First-principles data

We ran HSE06 on Ta3AlC2 [No. 194] and found that its volume is 13 Å^3/atom. When it is measured, the volume is 13.32 Å³/atom (293 K, diffraction). We ran r2SCAN on LaYO4 [No. 1] (+3% biaxial strain parallel to (010)) and found that its unit cell dimension a is 5.734 Å, its lattice parameter b is 5.484 Å, its lattice parameter c is 6.002 Å, its density ρ is 5.497 g/cc, its mean distance to the closest neighbouring atom is 2.012 Å and its minimum first-shell distance around Y is 2.202 Å. When silver is calculated with r2SCAN, the electron-phonon interaction constant lambda is 0.142 and the electronic MFP λ_e (T = 300 K) is 49.33 nm. In experiments on it, the electron–phonon coupling constant is 0.11 (tunnelling). We ran HSE06 on titanium dioxide(B) [No. 12] (uniaxial [001] strain of +1%) and found that its computed energy band gap is 4.4 eV. As measured, TiO2 (TiO2 (B), C2/m) has a band gap of 3.0 eV (n-type). When NbNiCo4 [No. 216] is calculated with r2SCAN (remark: doubtful), the Hill-averaged shear modulus G_H is 79.13 GPa, the E_VRH is 210.0 GPa, the elastic tensor component C11 is 293.0 GPa, the elastic tensor component C12 is 157.2 GPa, the elastic tensor component C44 is 87.63 GPa and the ν_VRH is 0.327. We ran PBEsol on K3ScCl6 [No. 148] (uniaxial [0001] strain of +0.8%) (remark: without LO-TO splitting) and found that its highest Γ-point phonon frequency is 285 cm^-1. We ran PBEsol on ScZrSi2P2 [No. 99] and found that its density of states within about 0.2 eV of the Fermi energy is 0.477 states/eV per atom, its elastic tensor component C11 is 209.8 GPa, its elastic tensor component C12 is 60.87 GPa, its elastic tensor component C13 is 104.4 GPa, its elastic tensor component C33 is 110.0 GPa and its elastic tensor component C44 is -13.08 GPa. When KHgSb [No. 194] is calculated with revPBE0 (remark: doubtful), the computed min. direct gap is 0.231 eV. When Cs3Ag2Cl [No. 123] is calculated with PBEsol, the volume is 38 Å^3/atom. When Mg2HgPb [Fm-3m] is calculated with PET-MAD-S 1.6 (machine-learned potential), the volume is 23 Å^3/atom. When NiCuAs2 [No. 164] is calculated with RPA@r²SCAN, the ΔH_f is -0.2 eV atom⁻¹. When Ti3Zn [No. 223] is calculated with PET-OMAD-S (machine-learned potential), the volume is 15 Å^3/atom. We ran HSE06+D3(BJ) on Hf2TaNbS4Se4 [No. 12] and found that its volume is 21 Å^3/atom. When SrCuZn2Ga [Imm2] is calculated with LDA, the ΔH_f is -0.2 eV atom⁻¹. We ran PBEsol on SrCaY2Au4Zn4 [C2/m] (+1.2% biaxial strain in the (001) plane) and found that its strain energy is 1.786 meV per atom and its mean in-plane stress σ_∥ (positive = tensile) is 1.160 GPa. We ran SevenNet-0 (machine-learned potential) on MgZn4O5 [No. 166] and found that its K_0 is 171 GPa.